Crystal & Space group & Case & Method & Remark & Result & experimental value \\
\hline
In$_3$AlP$_3$As & Amm2 & - & DFT-PBE & - & N(E) within ~0.2 eV of E$_F$ 0.516 states/eV per atom & - \\
GaAl2N3 & P3m1 & P3m1 order with 17% unlike pairs & DFT-r2SCAN & - & calculated E$_g$^dir 3.769 eV & GaAl2N3 (alloy, P63mc): band gap 4.87 eV (film, optical transmittance and reflectance) \\
Ba$_2$HfPbO$_6$ & P4/mmm & - & HSEsol & - & calculated E$_g$^dir 1.695 eV & - \\
SnSeTe & R3m & - & DFT (LDA) & - & formation enthalpy -0.10 eV/atom & - \\
lanthanum titanium trioxide (LaTiO$_3$) & P-3m1 & at 5 GPa & DFT-PBE & - & cell length a 3.670 angstrom; cell parameter along the c axis 11.05 angstrom; crystallographic density D$_x$ 6.051 g/cm3; avg. NN distance r$_{NN}$ 2.164 angstrom; shortest Ti–X distance (X in the first shell) 1.938 angstrom; maximum distance from Ti to its first-shell neighbors 2.150 angstrom & - \\
Sc3In2Al3N8 & Cm & +0.75% biaxial strain in the (010) plane & SCAN & doubtful & CBM effective mass 1.40 m_0 & - \\
Bi$_2$RuFeO$_6$ & R3 & biaxial ε$_∥$ = +1%, (0001) plane & vdW-DF-cx & - & magnetic moment per atom 0.37 Bohr magnetons per atom & - \\
SiC & P-6m2 & +3.6% biaxial strain in the (0001) plane & GFN1-xTB (tight binding) & doubtful & directionally averaged hole effective mass (harmonic mean) 1.756 m_0 & unstrained SiC (α, P63mc): hole mass 1 m_e (weighted average) \\
cubic barium titanate & Pm-3m & uniaxial strain ∥ [111]: +2%, transverse dimensions constant & r²SCANh & - & calculated E$_g$^dir 2.863 eV & unstrained BaTiO3 (Pm-3m): band gap 3.41 eV (thermal gap from high-temperature equilibrium conductivity (above 600 C), conductivity minimum vs PO2) \\
SiSn & P-6m2 & - & GW (G0W0@PBE) & - & calculated E$_{gap}$ 0.66 eV & - \\
InGaAl2O6 & Cm & - & mBJ & - & CBM effective mass 0.39 m_0 & - \\
Ca$_4$SnPbO$_8$ & P2/m & (100) in-plane biaxial strain of -3%, no out-of-plane cell relaxation & DFT-r2SCAN & - & ΔE vs. the undeformed cell 25.23 meV per atom; mean in-plane stress σ$_∥$ (positive = tensile) -10.20 GPa & - \\
Y$_6$ScAlN$_8$ & C2/m & uniaxial strain ∥ [001]: -3%, transverse dimensions constant & SevenNet-0 (machine-learned potential) & - & ΔE vs. the undeformed cell 10.58 meV per atom; tension-positive uniaxial stress -8.503 GPa & - \\
V2S2SeTe & P3m1 & - & PBE+D3(BJ) & - & crystallographic density D$_x$ 5.450 g/cm3; avg. NN distance r$_{NN}$ 2.438 angstrom; cell length a 3.268 angstrom; cell parameter along the c axis 24.55 angstrom; mean bond length between the V site and its 6 nearest neighbours 2.470 angstrom & - \\
ZB gallium arsenide & - & uniaxial strain ∥ [110]: +3% & PBE+D3(BJ) & - & calculated E$_g$^dir 0.232 eV & unstrained GaAs (F-43m): band gap 1.4 eV (300 K) \\
HgBi$_2$ & P6/mmm & - & DFT (LDA) & - & N(E) within ~0.2 eV of E$_F$ 0.472 states/eV per atom; mean Fermi speed 10.29 10⁵ m/s; modulus of rigidity (Hill average) 14.09 GPa; Hill Young's modulus E$_H$ 38.99 GPa; elastic tensor component C$_{11}$ 77.72 GPa; elastic tensor component C$_{12}$ 58.37 GPa & - \\
Fe$_5$NiSnGe & Amm2 & - & DFT-PBE & - & N(E) within ~0.2 eV of E$_F$ 0.675 states/eV per atom; spin polarisation of the electronic states near the Fermi level -15.73 %; maximum site-projected spin moment 2.354 μB & - \\
Cs$_3$Ag$_3$Bi$_2$ & P-6m2 & - & DFT-PBE & - & calculated E$_{gap}$ 0.00 eV & - \\
Fe5Mo3 & Im-3m & - & SevenNet-l3i5 (machine-learned potential) & - & atomic volume 12.6 Å³/atom & - \\
CoFeTe₂ & - & free-standing 2D crystal, +0.75% biaxial strain in its plane & DFT-PBEsol & doubtful & avg. NN distance r$_{NN}$ 2.464 angstrom; distance between the outermost atomic planes 3.148 angstrom; shortest Fe–X distance (X in the first shell) 2.464 angstrom; maximum distance from Fe to its first-shell neighbors 2.680 angstrom & - \\
ThRu$_2$Si$_2$ & I4/mmm & - & DFT-r2SCAN & - & formation enthalpy -1.00 eV/atom & - \\
Ba3ZrTi2O9 & Amm2 & - & DFT-PBE & - & calculated E$_g$^dir 2.983 eV & - \\
HfTaCSi & R3m & - & DFT-PBEsol & - & formation enthalpy -0.61 eV/atom & - \\
Ag$_2$Pb & Fm-3m & - & PET-MAD-S 1.6 (machine-learned potential) & - & atomic volume 24.9 Å³/atom & - \\
In$_6$AlSb$_7$ & I-4m2 & - & PET-OMAD-S (machine-learned potential) & - & atomic volume 33.8 Å³/atom & - \\
MgZn3O4 & Cm & +1% uniaxial strain along [001] & DFT-PBEsol & - & maximum distance from Mg to its first-shell neighbors 1.978 angstrom; mean transverse normal strain -0.365 % & - \\
antifluorite magnesium stannide & Fm-3m & at 2 GPa & WC & - & atomic volume 24.8 Å³/atom & Mg2Sn (Fm-3m) at ambient pressure: volume 25.73 Å³/atom (diffraction) \\
tetradymite-type Sb$_2$SeTe$_2$ & R-3m & uniaxial strain ∥ [11-20]: +2.25% & SevenNet-0+D3(BJ) (machine-learned potential) & - & atomic volume 30.0 Å³/atom & unstrained Sb2SeTe2 (R-3m): volume 30.32 Å³/atom (302 K, diffraction) \\
VNb2TaO8 & Pm & - & DFT-r2SCAN & - & N(E) within ~0.4 eV of E$_F$ 0.384 states/eV per atom; spin polarisation of the electronic states near the Fermi level 42.39 %; maximum site-projected spin moment 1.924 μB & - \\
Sc$_4$InN$_5$ & R-3m & biaxial ε$_∥$ = +1.5%, (10-10) plane & DFT-PBE & - & atomic volume 12.1 Å³/atom & - \\
Al$_2$PSb & R-3m & - & PET-OMat-S (machine-learned potential) & - & atomic volume 19.8 Å³/atom & - \\
OsSbSe & P2$_1$/c & biaxial ε$_∥$ = +2.4%, (001) plane & DFT-PBEsol & - & directionally averaged hole effective mass (harmonic mean) 0.974 m_0; ΔE vs. the undeformed cell 22.50 meV per atom; mean in-plane stress σ$_∥$ (positive = tensile) 7.462 GPa & - \\